Calculated properties

DFT (r2SCAN) run on NbZrN2 (space group P-6) finished: phonon-induced electrical resistivity parallel to the basal plane at 300 K = 113.3 uOhm cm, c-axis ρe-ph at 300 K = 72.23 uOhm cm, dimensionless electron–phonon coupling λel-ph = 0.581, electron mean free path at 300 K = 2.883 nm
DFT (r2SCAN) run on CuPt3Y2 (space group R-3m) finished: phonon-induced electrical resistivity parallel to the basal plane at 300 K = 34.42 uOhm cm, c-axis ρe-ph at 300 K = 16.94 uOhm cm, dimensionless electron–phonon coupling λel-ph = 0.339, electron mean free path at 300 K = 5.908 nm
DFT (r2SCAN) run on Al2ZnTa (space group P4/mmm) finished: phonon-induced electrical resistivity parallel to the basal plane at 300 K = 13.07 uOhm cm, c-axis ρe-ph at 300 K = 12.12 uOhm cm, dimensionless electron–phonon coupling λel-ph = 0.408, electron mean free path at 300 K = 9.231 nm
DFT (r2SCAN) run on Sc4O2SbTe (space group P-6m2) finished: phonon-induced electrical resistivity parallel to the basal plane at 300 K = 52.20 uOhm cm, electron mean free path at 300 K = 3.581 nm
DFT (r2SCAN) run on Ni2SrAs2 (space group P-3m1) finished: phonon-induced electrical resistivity parallel to the basal plane at 300 K = 14.24 uOhm cm, c-axis ρe-ph at 300 K = 32.75 uOhm cm, dimensionless electron–phonon coupling λel-ph = 0.328, electron mean free path at 300 K = 7.966 nm
DFT (PBEsol) run on AgBa2Si (space group R3m) (remark: doubtful) finished: phonon-induced electrical resistivity parallel to the basal plane at 300 K = 40.08 uOhm cm, c-axis ρe-ph at 300 K = 149.5 uOhm cm, dimensionless electron–phonon coupling λel-ph = 0.186, electron mean free path at 300 K = 9.167 nm
DFT (PBEsol) run on NbTa2C3 (space group P4/nmm) finished: phonon-induced electrical resistivity parallel to the basal plane at 300 K = 14.17 uOhm cm, c-axis ρe-ph at 300 K = 33.02 uOhm cm, dimensionless electron–phonon coupling λel-ph = 0.634, electron mean free path at 300 K = 5.539 nm
DFT (r2SCAN) run on Sn2Sc2Y2N (space group I4/mmm) finished: phonon-induced electrical resistivity parallel to the basal plane at 300 K = 84.09 uOhm cm, c-axis ρe-ph at 300 K = 133.5 uOhm cm, dimensionless electron–phonon coupling λel-ph = 0.386, electron mean free path at 300 K = 2.663 nm
DFT (r2SCAN) run on CaRhGeSi2 (space group I4mm) finished: phonon-induced electrical resistivity parallel to the basal plane at 300 K = 44.55 uOhm cm, c-axis ρe-ph at 300 K = 38.99 uOhm cm, dimensionless electron–phonon coupling λel-ph = 0.738, electron mean free path at 300 K = 4.442 nm
DFT (r2SCAN) run on Ru7Rh (space group P-6m2) finished: phonon-induced electrical resistivity parallel to the basal plane at 300 K = 8.014 uOhm cm, c-axis ρe-ph at 300 K = 9.823 uOhm cm, dimensionless electron–phonon coupling λel-ph = 0.457, electron mean free path at 300 K = 7.163 nm
DFT (r2SCAN) run on SnNi2Sb (space group P-6m2), -1.2% biaxial strain in the (0001) plane finished: phonon-induced electrical resistivity parallel to the basal plane at 300 K = 7.326 uOhm cm, c-axis ρe-ph at 300 K = 14.80 uOhm cm, dimensionless electron–phonon coupling λel-ph = 0.295, electron mean free path at 300 K = 12.37 nm
DFT (PBEsol) run on CuAl2-type NiTa2 finished: phonon-induced electrical resistivity parallel to the basal plane at 300 K = 52.73 uOhm cm, c-axis ρe-ph at 300 K = 35.91 uOhm cm, dimensionless electron–phonon coupling λel-ph = 0.628, electron mean free path at 300 K = 2.464 nm
DFT (r2SCAN) run on CuV2C (space group R-3m), on the lattice of V2RhC finished: phonon-induced electrical resistivity parallel to the basal plane at 300 K = 36.28 uOhm cm, c-axis ρe-ph at 300 K = 38.54 uOhm cm, dimensionless electron–phonon coupling λel-ph = 0.585, electron mean free path at 300 K = 2.861 nm
DFT (PBEsol) run on B3N2As (space group P3m1), at 8 GPa finished: phonon-induced electrical resistivity parallel to the basal plane at 300 K = 13.30 uOhm cm, c-axis ρe-ph at 300 K = 23.70 uOhm cm, dimensionless electron–phonon coupling λel-ph = 0.440, electron mean free path at 300 K = 11.26 nm
DFT (PBEsol) run on palladium cobaltate delafossite finished: phonon-induced electrical resistivity parallel to the basal plane at 300 K = 3.008 uOhm cm, c-axis ρe-ph at 300 K = 444.4 uOhm cm, dimensionless electron–phonon coupling λel-ph = 0.053, electron mean free path at 300 K = 47.92 nm [observed: resistivity 3.65 μΩ cm (in the basal plane, 300 K, four top contacts), resistivity 1070 μΩ cm (single crystal, along c, 300 K)]
DFT (PBEsol) run on Ni2TiGe (space group P63/mmc), on the lattice of ZrNi2Ge finished: phonon-induced electrical resistivity parallel to the basal plane at 300 K = 39.92 uOhm cm, c-axis ρe-ph at 300 K = 147.9 uOhm cm, dimensionless electron–phonon coupling λel-ph = 0.489, electron mean free path at 300 K = 3.936 nm